Calculated properties

ScGeSbTe4, 2D sheet by GGA-PBEsol -> lattice constant a 4.143 Å, mean distance to the nearest neighbour 2.902 Å, height between the outermost atoms 10.50 Å
ordered FeGe0.5Si0.5 [P-6m2], +2% biaxial strain parallel to (0001) by GGA-PBEsol -> lattice constant a 4.966 Å, lattice constant c 7.577 Å, density 6.540 g/cm³, mean distance to the nearest neighbour 2.380 Å, shortest distance from Ge to its first shell of neighbours 2.402 Å, longest distance from Ge to its first shell of neighbours 2.483 Å
SnSi2Ge3 [Imm2], +2.4% biaxial strain parallel to (001) by GGA-PBE -> lattice constant a 4.194 Å, lattice constant b 12.58 Å, lattice constant c 5.704 Å, density 4.335 g/cm³, mean distance to the nearest neighbour 2.487 Å, shortest distance from Sn to its first shell of neighbours 2.645 Å
Sm3Fe2Ge7 [Cmmm] by GGA-PBE -> lattice constant a 4.255 Å, lattice constant b 25.33 Å, lattice constant c 4.276 Å
In2AlGaSSe3 [P3m1], ε_[1-100] = -0.8%, uniaxial by PBE+D3(BJ) -> lattice constant a 3.813 Å, lattice constant c 16.38 Å, density 4.768 g/cm³, mean distance to the nearest neighbour 2.529 Å, shortest distance from Se to its first shell of neighbours 2.472 Å, longest distance from Se to its first shell of neighbours 2.620 Å
TiMoSi4 [Amm2], -1.2% biaxial strain parallel to (100) by GGA-PBEsol -> lattice constant a 3.628 Å, lattice constant b 3.417 Å, lattice constant c 13.32 Å, density 5.150 g/cm³, mean distance to the nearest neighbour 2.495 Å, shortest distance from Mo to its first shell of neighbours 2.579 Å
InAl3NAs3 [Cm], +1% biaxial strain parallel to (001) by GGA-PBEsol -> lattice constant a 7.856 Å, lattice constant b 7.797 Å, lattice constant c 6.533 Å, density 4.454 g/cm³, mean distance to the nearest neighbour 2.170 Å, shortest distance from As to its first shell of neighbours 2.438 Å
rutile (titania) by GGA-PBEsol -> lattice constant a 4.594 Å, lattice constant c 2.943 Å, density 4.271 g/cm³, mean distance to the nearest neighbour 1.944 Å, shortest distance from Ti to its first shell of neighbours 1.944 Å, longest distance from Ti to its first shell of neighbours 1.977 Å; vs experimental value: a = 4.58 Å (rutile), density = 4.26 g/cm³ (rutile, specific gravity)
GeSiO4 [Cmmm], at 3 GPa by GGA-PBEsol -> lattice constant a 6.036 Å, lattice constant b 6.100 Å, lattice constant c 2.779 Å, density 5.346 g/cm³, mean distance to the nearest neighbour 1.802 Å, shortest distance from Si to its first shell of neighbours 1.790 Å
ScHf2Nb [Pmm2], +1.5% biaxial strain parallel to (001) by GGA-PBE -> lattice constant a 3.165 Å, lattice constant b 5.063 Å, lattice constant c 5.470 Å, density 9.375 g/cm³, mean distance to the nearest neighbour 3.082 Å, shortest distance from Hf to its first shell of neighbours 3.063 Å
Y2Al3BN6 [Cm], at 3 GPa by GGA-PBE -> lattice constant a 12.16 Å, lattice constant b 3.146 Å, lattice constant c 7.618 Å, density 4.035 g/cm³, mean distance to the nearest neighbour 1.832 Å, shortest distance from Al to its first shell of neighbours 1.841 Å
ordered Nb0.5Ta0.5O2 [Cmmm], at a pressure of 2 GPa by GGA-PBE -> lattice constant a 7.018 Å, lattice constant b 7.011 Å, lattice constant c 2.904 Å, density 7.853 g/cm³, mean distance to the nearest neighbour 2.024 Å, mean distance from the Ta site to its 6 nearest neighbours 2.044 Å
YSc2InN4 [Pmm2], +2.4% biaxial strain parallel to (001) by GGA-PBE -> lattice constant a 3.376 Å, lattice constant b 4.778 Å, lattice constant c 6.504 Å, density 5.535 g/cm³, mean distance to the nearest neighbour 2.304 Å, shortest distance from In to its first shell of neighbours 2.373 Å
La3Ti2N3O4 [I-4m2], -4.5% biaxial strain parallel to (001) by GGA-PBEsol -> lattice constant a 3.729 Å, lattice constant c 21.55 Å, density 6.857 g/cm³, mean distance to the nearest neighbour 2.119 Å, shortest distance from La to its first shell of neighbours 2.384 Å, longest distance from La to its first shell of neighbours 2.954 Å
RuCoNiSi6 [Imm2], -0.5% biaxial strain in the (001) plane by GGA-PBE -> lattice constant a 3.793 Å, lattice constant b 5.567 Å, lattice constant c 11.64 Å, density 5.230 g/cm³, mean distance to the nearest neighbour 2.335 Å, shortest distance from Si to its first shell of neighbours 2.317 Å
aluminum oxide chloride [Pmmn], ε_[100] = -2%, uniaxial by PBE+D3(BJ) -> lattice constant a 3.086 Å, lattice constant b 3.658 Å, lattice constant c 7.850 Å, density 2.939 g/cm³, mean distance to the nearest neighbour 2.015 Å, shortest distance from O to its first shell of neighbours 1.879 Å; vs experimental value: AlOCl (Pmmn): a = 3.61, b = 3.62, c = 7.67 Å (diffraction, on the paper's own axes); unstrained AlOCl (Pmmn): density = 2.6 g/cm³ (powder, X-ray density, X-ray diffraction)
Co3O4 [Fd-3m] by GGA-PBE -> lattice constant a 8.094 Å, density 6.032 g/cm³, mean distance to the nearest neighbour 1.927 Å; vs experimental value: a = 8.11 Å (spinel), density = 6.07 g/cm³ (288 to 298 K)
ZrMoTe4 [P2/m] by rev-vdW-DF2 -> lattice constant a 6.440 Å, lattice constant b 3.723 Å, lattice constant c 6.680 Å, density 7.233 g/cm³, mean distance to the nearest neighbour 2.795 Å, β of the conventional cell 90.44 °
Pt3IrGe2Si2 [Pm], +1.5% biaxial strain in the (010) plane by GGA-PBEsol -> lattice constant a 5.672 Å, lattice constant b 3.560 Å, lattice constant c 6.118 Å, density 13.16 g/cm³, mean distance to the nearest neighbour 2.448 Å, shortest distance from Ir to its first shell of neighbours 2.405 Å
MgZnSn2O6 [R3] by LDA -> lattice constant a 5.247 Å, lattice constant c 13.93 Å, density 6.348 g/cm³, mean distance to the nearest neighbour 2.020 Å
4H-SiC [P63mc], +1.5% biaxial strain in the (0001) plane by GGA-PBEsol -> lattice constant a 3.126 Å, lattice constant c 10.05 Å, density 3.131 g/cm³, mean distance to the nearest neighbour 1.896 Å, shortest distance from Si to its first shell of neighbours 1.893 Å, longest distance from Si to its first shell of neighbours 1.908 Å; vs experimental value: unstrained SiC (4H, P63mc): a = 3.08 Å (may contain about 1 at% Al, X-ray diffraction), density = 3.2 g/cm³
H2ZnSO5 [P-1], -2.4% biaxial strain parallel to (100) by r²SCAN -> lattice constant a 5.190 Å, lattice constant b 5.009 Å, lattice constant c 7.308 Å, density 3.506 g/cm³, mean distance to the nearest neighbour 1.373 Å, shortest distance from Zn to its first shell of neighbours 2.022 Å; vs experimental value: unstrained H2ZnSO5 (C2/c): density = 3.28 g/cm³ (288 K)
Sb2WO6 [Aea2], -2% biaxial strain parallel to (010) by GGA-PBEsol -> lattice constant a 5.208 Å, lattice constant b 17.40 Å, lattice constant c 5.311 Å, density 7.225 g/cm³, mean distance to the nearest neighbour 1.938 Å, shortest distance from Sb to its first shell of neighbours 2.034 Å; vs experimental value: unstrained Sb2WO6 (tungstibite, P21212): density = 6.9 g/cm³ (single crystal)
W6RhPt [P4/mmm], -2% biaxial strain in the (001) plane by r²SCAN -> lattice constant a 3.881 Å, lattice constant c 8.160 Å, density 18.93 g/cm³, mean distance to the nearest neighbour 2.744 Å, shortest distance from W to its first shell of neighbours 2.744 Å, longest distance from W to its first shell of neighbours 2.819 Å